DFT results

crystal  symmetry  system  experiment  theory  remark  result
S2V  -  two-dimensional crystal, uniaxially strained in-plane by -1.5%, normal to a shortest lattice vector  -  PBEsol  -  net magnetization 0.3 Bohr magnetons per atom
Al2GaSb3  Cc  -  -  PBEsol+D3(BJ)  doubtful: it includes the strain energy of another functional's geometry  heat of formation 0.0 eV per atom
La3Al5CrO14  C2  -  -  PBE+U  -  mean atomic volume 13 Å³ per atom
GaAlP2  P3m1  -  -  PBEsol  -  mean atomic volume 21 Å³ per atom
BiInS2Te  Imm2  pressurized to 4 GPa  -  LDA  -  theoretical band gap Eg 0.3 eV
Nb3O8Ti  Cmmm  -4.5% uniaxial deformation along [010], cell otherwise fixed  -  r2SCAN  -  D(E) averaged from about 0.4 eV below to about 0.4 eV above EF 0.432 states/eV per atom; strain energy 43.25 meV/atom; applied uniaxial stress (σ > 0 for tension) -27.34 GPa
BrClGe4P2  -  two-dimensional crystal, uniaxially strained in-plane by +3%, normal to a shortest lattice vector  -  LDA  doubtful  E_vac − E_VBM 5.7 eV
As2HfS6Tl2  P-3  -  -  PET-MAD-S 1.6 (machine-learned potential)  -  heat of formation -0.8 eV per atom
As2B5P3  R3m  -  -  MACE-MPA-0 (machine-learned potential)  -  Voigt–Reuss–Hill shear modulus 93.27 GPa; polycrystalline Young's modulus (Hill) 236.2 GPa; C11 309.4 GPa; C12 106.4 GPa; C13 85.19 GPa; C33 344.2 GPa
BInN4Y2  Cm  -  -  PBE  -  theoretical direct gap Eg,dir 0.240 eV
AgN2Ta  R-3m  -  -  PET-OMAD-S (machine-learned potential)  -  C11 369.9 GPa; C12 132.2 GPa; C13 103.7 GPa; C33 196.6 GPa; C44 -49.29 GPa
GaLiS2  Amm2  -  -  r2SCAN  -  highest Γ-point phonon frequency of the simulation cell 408.8 cm⁻¹
C2I2SrZr  Cm  -  -  PBEsol  -  D(E) averaged from about 0.2 eV below to about 0.2 eV above EF 0.346 states/eV per atom
AlGaIn2O6  Cm  -  -  PBEsol  -  mean atomic volume 12 Å³ per atom
MoSeTe  P-6m2  ε_biax = -2.25% in the (0001) plane  -  GW (G₀W₀@PBE)  -  theoretical direct gap Eg,dir 1.117 eV
In2LuN4Sc  Cm  -  -  PBE  -  mean atomic volume 13 Å³ per atom
C4CrGeTi6  P-6m2  -  -  PBE  doubtful  D(E) averaged from about 0.4 eV below to about 0.4 eV above EF 0.429 states/eV per atom; maximum atom-resolved spin moment 2.506 Bohr magnetons
LuN2  Fm-3m  -  -  PBE  -  heat of formation -0.1 eV per atom
SSe3W2  Cm  ε_biax = -3% in the (100) plane  -  GFN1-xTB (tight binding)  -  directionally averaged hole effective mass (harmonic mean) 1.209 m_e; strain energy 23.12 meV/atom; average in-plane stress (tensile positive) -7.146 GPa
MnS2  Pa-3  ferromagnetic  MnS2 (pyrite, Pa-3): ordered moment 5 μB (for Mn)  r2SCAN  -  spin polarization near the Fermi level -96.26 %; maximum atom-resolved spin moment 1.176 Bohr magnetons
Bi10Cu4Sn  R3m  -  -  PBE  doubtful: the cell's symmetry or starting geometry may have kept it from a lower structure  D_calc 7.162 g/cm3; mean NN distance 2.654 Å; a 9.274 Å; lattice constant c 23.00 Å; average first-shell bond length around the Bi site 2.833 Å
MoV3O8  C2/m  +1.5% biaxial strain in the (001) plane, other dimensions held  -  PBEsol  -  D(E) averaged from about 0.4 eV below to about 0.4 eV above EF 0.604 states/eV per atom; spin polarization near the Fermi level 46.17 %; maximum atom-resolved spin moment 0.965 Bohr magnetons; strain energy 6.493 meV/atom; average in-plane stress (tensile positive) 6.870 GPa
HfRuWN3  I4mm  -  -  PBEsol  -  mean atomic volume 11 Å³ per atom
SSeW  P3m1  -  -  PBE+D3(BJ)  -  D_calc 8.777 g/cm3; mean NN distance 2.452 Å; a 3.216 Å; lattice constant c 24.92 Å
hexagonal TeZn  P63mc  -  TeZn (P63mc): band gap 2.3 eV (nanostructure, micro-photoluminescence of single nanowires at room temperature)  PBEsol  -  theoretical band gap Eg 1.0 eV
Si4Sn  C2/m  -  -  GFN1-xTB (tight binding)  -  mean atomic volume 21 Å³ per atom
Ge2SSe  P21/m  -  -  LDA  -  effective mass of electrons 0.18 m_e
GaInO3  Cm  (100) in-plane biaxial strain of +3%, no out-of-plane cell relaxation  -  MACE-MPA-0 (machine-learned potential)  -  strain energy 20.86 meV/atom; average in-plane stress (tensile positive) 8.282 GPa
ζ-Mn2N  Pbcn  +2.4% uniaxial deformation along [001], cell otherwise fixed  -  PW91  -  net magnetization 1.3 Bohr magnetons per atom
Al4NbTi  Amm2  -  -  r2SCAN  -  D(E) averaged from about 0.2 eV below to about 0.2 eV above EF 0.380 states/eV per atom
AsBi3Mn4  P-6m2  in the Mn4Sb3As lattice  -  vdW-DF-cx  -  total DOS at the Fermi energy 0.626 states/eV per atom; spin polarization near the Fermi level -5.48 %; maximum atom-resolved spin moment 3.138 Bohr magnetons
Al2Ga5Ge  P3m1  -  -  PET-MAD-S 1.6 (machine-learned potential)  -  C11 73.16 GPa; C12 44.30 GPa; C13 42.32 GPa; C33 85.17 GPa; C44 -2.36 GPa